| Compound | Space group | System | Method | Volume per atom [Å³ per atom] | measured |
|---|---|---|---|---|---|
| hexagonal titanium(III) nitride | P63/mmc, no. 194 | starting model isostructural with NiAs | MACE-MPA-0 (machine-learned potential) | 9.9 | TiN (Fm-3m): volume = 9.49 Å³/atom (diffraction) |
| orthorhombic AgAlZr | Amm2, no. 38 | - | SevenNet-l3i5 (machine-learned potential) | 18.5 | - |
| B20 PtAl | P213 | - | DFT-PBEsol | 14.4 | - |
| V8MoWAl2 | I4/mmm | - | DFT-PBEsol | 13.7 | - |
| tetragonal AuCu2S4Si | I-42m, no. 121 | - | PET-MAD-S 1.6 (machine-learned potential) | 18.5 | - |
| orthorhombic Mo4TaW3 | Pmmm, no. 47 | -0.75% (100) biaxial strain | EAM (force field) | 15.9 | - |
| Mg3YPd4 | P4/mmm | - | DFT-PBEsol | 17.0 | - |
| Sn3STe2 | Cm | - | BEEF-vdW | 32.3 | - |
| In3AlN4 | R3m | - | DFT-PBEsol | 14.2 | - |
| orthorhombic As2Ga5Sb3 | Imm2, no. 44 | - | PET-OMat-S (machine-learned potential) | 27.4 | - |
| monoclinic PbPdS4 | C2/m, no. 12 | - | r2SCAN+rVV10 | 21.1 | - |
| monoclinic CaCs2Se4Th | P2/m, no. 10 | - | DFT-r2SCAN | 34.7 | - |
| rhombohedral CrMo3TiZr | R3m, no. 160 | - | HISS | 16.4 | - |
| monoclinic CaMg5Se6 | C2/m, no. 12 | - | vdW-DF-C09 | 21.4 | - |
| hexagonal In2RbSe4Tl | P-6m2, no. 187 | -1% (10-10) biaxial strain | SCAN+rVV10 | 27.2 | - |
| Hf2TaCN2 | I4/mmm | - | DFT-PBEsol | 11.3 | - |
| monoclinic Au5V | P2/m, no. 10 | - | HSEsol | 16.8 | - |
| infinite-layer CaCuO2 | - | -0.8% (110) biaxial strain | DFT-r2SCAN | 11.5 | - |
| monoclinic CdCuGaS3 | Cm, no. 8 | +3% (001) biaxial strain | DFT-PBEsol | 20.7 | - |
| orthorhombic Ge2NbSi2Ti | F222, no. 22 | - | DFT-r2SCAN | 15.1 | - |
| Y2AsN | P4/mmm | at 10 GPa | WC | 17.9 | - |
| hexagonal NbS2Se2Sn | P-6m2, no. 187 | - | rVV10 | 22.8 | - |
| orthorhombic Nb5Pt2Ta3 | Amm2, no. 38 | - | BEEF-vdW | 17.7 | - |
| orthorhombic GeO4Si | Cmmm, no. 65 | -2% (001) biaxial strain | rigid-ion Morse (force field) | 8.7 | - |
| BSi2P | I-42d | at 4 GPa | DFT-PBEsol | 14.7 | - |
| tetragonal MnO2Zn | P-4m2, no. 115 | - | DFT (LDA) | 12.0 | - |
| orthorhombic AgInSn2 | Pmm2, no. 25 | - | DFT-PBEsol | 23.5 | - |
| orthorhombic Pb4SSe2Te | Pmm2, no. 25 | - | DFT-HSE06 | 30.4 | - |
| rhombohedral O9Se4 | R-3, no. 148 | - | MACE-MPA-0+D3(BJ) (machine-learned potential) | 13.3 | - |
| orthorhombic MgPSbSi | I212121, no. 24 | - | r2SCAN+D4+SOC | 24.8 | - |
| cubic Ce3O8Sn | Pm-3m, no. 221 | - | MACE-MPA-0 (machine-learned potential) | 13.1 | - |
| rhombohedral As2In7Sb5 | R3m, no. 160 | -1.5% [11-20] uniaxial strain | revPBE0 | 33.3 | - |